Computed values

Compound & Space group & Case & Theory & Remark & Result & experiment \\
\hline
H$_4$FeNBr$_3$ & P6$_3$, #173 & - & SOGGA & - & maximum local spin moment 3.468 μB & - \\
Ni3B & Cmcm & - & r2SCAN & - & calculated band gap 0.00 eV & Ni3B (Pnma): band gap = 0 eV (a metal, no gap) \\
VWGe$_4$ & P4/mmm, #123 & (101)-oriented surface, film thickness 9.1 Å & PET-OMat-S (machine-learned potential) & - & specific surface energy 1.43 J/m2 & - \\
In$_3$Ga$_2$As$_3$Sb$_2$ & I$\bar{4}$m2, #119 & neutral In vacancy defect (next to 4 As), supercell size: 30 atoms, reference: pure elements & HSE06 & doubtful: it includes the strain energy of another functional's geometry & ΔE$_f$ 4.00 eV & - \\
InSbS$_4$ & P2/m, #10 & nanosheet, 1-layer & HSE06 & - & E$_{vac}$ − E$_{CBM}$ 5.65 eV & - \\
CoPTe & P2$_1$3, #198 & - & r²SCAN+rVV10 & - & electron effective mass 2.61 mₑ & - \\
ordered PtS$_{0.5}$Se$_{1.5}$ & - & neutral S-on-Pt antisite (next to 1 S and 5 Se) in a sheet, 24-atom supercell & r2SCAN & - & E$_{vac}$ − E$_{CBM}$ 4.48 eV & - \\
Sr$_2$RuZnO$_6$ & I4/m, #87 & neutral Zn vacancy defect, supercell size: 40 atoms, reference: pure elements & HSE06 & doubtful: it includes the strain energy of another functional's geometry & ΔE$_f$ 5.57 eV & - \\
Y$_6$Bi$_5$Te & C2/m, #12 & (010)-oriented surface, film thickness 6.6 Å & HSE06 & - & calculated band gap 0.00 eV & - \\
Mg$_3$MoO$_6$ & R3, #146 & neutral Mo vacancy defect, 70-atom supercell & HSE06 & - & calculated occupied-unoccupied gap 1.941 eV; total spin magnetic moment of the cell 6 μB; maximum local spin moment 0.829 μB & - \\
SnTeS$_4$ & Pmn2$_1$, #31 & nanosheet, N = 4 layers & HSE06+D3(BJ) & - & calculated minimum direct band gap 1.569 eV; m$_h$* (harmonic average over directions) 0.525 mₑ & - \\
GaAl$_2$Te$_3$ & C2/m, #12 & substitutional Cd impurity at the Al site (next to 1 Al and 3 Te), on 1 of 12 sublattice sites & TM & doubtful: the moment doesn't fit the electron count, so bands are partly filled on this k-mesh & total spin magnetic moment of the cell 0.750 μB; maximum local spin moment 0.066 μB & - \\
Co$_2$BiO$_6$ & P$\bar{3}$1m, #162 & - & PBEsol & - & ΔE$_f$ -1.06 eV per atom & - \\
YCu$_4$ & I4/mmm, #139 & (001)-oriented surface, film thickness 4.4 Å & r2SCAN & - & electron work function 3.26 eV & - \\
chalcopyrite AgAlSe2 & I-42d & - & HSE06 & - & calculated maximum gap around the Fermi energy 2.323 eV; calculated occupied-unoccupied gap 2.323 eV & band gap = 2.55 eV \\
Ru2CoAl3 & P4/nmm & - & SevenNet-0 (machine-learned potential) & - & volume per atom 13.0 A^3/atom & - \\
Zr$_3$GeO$_8$ & P$\bar{4}$3m, #215 & - & PBEsol & doubtful & m$_h$* (harmonic average over directions) 2.720 mₑ & - \\
Ba$_3$MgFe$_2$O$_9$ & P$\bar{3}$m1, #164 & substitutional Mn impurity at the Fe site, on 1 of 6 sublattice sites & HSE06 & - & calculated maximum gap around the Fermi energy 0.746 eV; calculated occupied-unoccupied gap 0.310 eV; total spin magnetic moment of the cell 1 μB; maximum local spin moment 2.861 μB & - \\
Ba$_2$WO$_5$ & Pnma, #62 & substitutional Co impurity at the W site, on 1 of 4 sublattice sites & PBEsol+DMFT & - & largest persistent d-electron local moment in the paramagnet 2.529 μB; max. d-shell μ$_{inst}$ 2.842 μB & - \\
Ag2PO4 & Fddd & - & r2SCAN & - & average DOS within approximately ±0.4 eV of the Fermi level 0.334 states/eV per atom & - \\
Sr4MoWO8 & Cmmm & - & r2SCAN & doubtful: the cell and its end members may not have kept one structure & formation energy referenced to the I4/mmm phases of Sr$_2$MoO$_4$ and Sr$_2$WO$_4$ -35.98 meV atom⁻¹ & - \\
Ti$_4$Zr$_2$C$_5$ & R$\bar{3}$m, #166 & neutral C vacancy defect (5-fold site), 33-atom supercell & PBEsol & - & average DOS within approximately ±0.4 eV of the Fermi level 0.570 states/eV per atom & - \\
Ag$_2$SnSe$_3$ & Fdd2, #43 & (010)-oriented surface, film thickness 19.2 Å & PBEsol & - & mean nearest-neighbour distance 2.552 Å; film thickness measured between the outermost atomic centers 17.54 Å; minimum distance between any two atoms 2.512 Å & - \\
Ta5Mo3 & C2/m & (010) surface, 8.0 Å film & HSE06 & - & average DOS within approximately ±0.2 eV of the Fermi level 0.637 states/eV per atom & - \\
CdS & R3m, #160 & (11$\bar{2}$0)-oriented surface, film thickness 4.1 Å & r²SCAN+D3(BJ) & - & ionization potential (IP) 6.34 eV & CdS (phase not stated): ionisation energy = 7.26 eV (photothreshold) \\
Ag$_6$Zn$_6$Sn & C2/m, #12 & neutral Sn-on-Zn antisite (site 2 of 2), 26-atom supercell & r2SCAN & - & mean outward relaxation of the nearest neighbours around the defect 0.095 Å; maximum atomic displacement in the host lattice 0.131 Å & - \\
ZrNi4P2 & P42/mnm & neutral Zr vacancy, 28-atom cell & HSE06 & - & average DOS within approximately ±0.4 eV of the Fermi level 0.471 states/eV per atom & - \\
YPd$_6$Ga$_4$ & P$\bar{6}$m2, #187 & substitutional Hg impurity at the Ga site (9-fold site), on 1 of 12 sublattice sites & r²SCAN+SOC & doubtful: it includes the strain energy of another functional's geometry & substitution energy E$_{sub}$ 1.86 eV & - \\
cubic ZnTe & - & substitutional Re impurity at the Zn site, on 1 of 16 sublattice sites & PBEsol & - & substitution energy E$_{sub}$ 4.73 eV & - \\
NiV$_2$O$_6$ & Amm2, #38 & substitutional Ti impurity at the vanadium site (7-fold site), on 1 of 8 sublattice sites & PBEsol & doubtful: the moment doesn't fit the electron count, so bands are partly filled on this k-mesh & total spin magnetic moment of the cell 6.566 μB; maximum local spin moment 1.458 μB & - \\
Fr$_4$TlBr$_5$ & I4, #79 & (110)-oriented surface, film thickness 16.0 Å & HSE06 & - & calculated band gap 4.48 eV & - \\
AgZn$_2$AlS$_4$ & I$\bar{4}$2m, #121 & substitutional Ga impurity at the Zn site, on 1 of 8 sublattice sites & PBEsol & - & calculated maximum gap around the Fermi energy 1.401 eV; calculated occupied-unoccupied gap 0.000 eV & - \\